DFT results

1. CrSBr (Pmmn), at a pressure of 6 GPa: DFT (LDA) volume per atom 18 A^3/atom
2. FeSi (Fm$\bar{3}$m): DFT-PBEsol (remark: not the ground state) volume per atom 13 A^3/atom
3. LiAlBiNbO$_6$ (Pm): vdW-DF-cx volume per atom 12 A^3/atom
4. Cd$_5$Hg$_3$Te$_8$ (Pm), Pm ordering, 46% unlike pairs: PET-OMat-S (machine-learned potential) volume per atom 37 A^3/atom
5. AuAgSn$_2$ (P$\bar{3}$m1): DFT-PBE volume per atom 24 A^3/atom
6. SnSi$_2$ (I4/mmm): GFN1-xTB (tight binding) volume per atom 17 A^3/atom
7. orthorhombic perovskite KNbO$_3$, initial space group Amm2: DFT-PBE volume per atom 13 A^3/atom; vs experiment: volume 12.94 Å³/atom (diffraction)
8. OsSnO (Pmn21), -1.2% biaxial strain in the (001) plane: DFT-PBEsol volume per atom 16 A^3/atom
9. ScLaBiFeO$_6$ (R3), -0.75% strain applied along the [0001] axis: DFT (r2SCAN) (remark: not the ground state) volume per atom 13 A^3/atom
10. In$_2$PAs (P3m1): DFT-PBEsol volume per atom 27 A^3/atom
11. Ni$_2$CuSn (Amm2): PET-OMat-S (machine-learned potential) volume per atom 13 A^3/atom; vs experiment: Ni2CuSn (Fm-3m): volume 13.05 Å³/atom (diffraction)
12. YAl$_3$N$_4$ (Pm$\bar{3}$m): PET-OMAD-S (machine-learned potential) volume per atom 10 A^3/atom